Computed values

According to PET-OMat-S (machine-learned potential), Fe2Pd3Ni3 in Pm has a volume of 12.9 Å³/atom. Measurements on unstrained NbTe2 (C2/m) find a volume of 26.20 Å³/atom (diffraction). At the SevenNet-l3i5 (machine-learned potential) level, distorted 1T-niobium ditelluride (+1.5% uniaxial strain along [010]) shows a volume of 28.7 Å³/atom.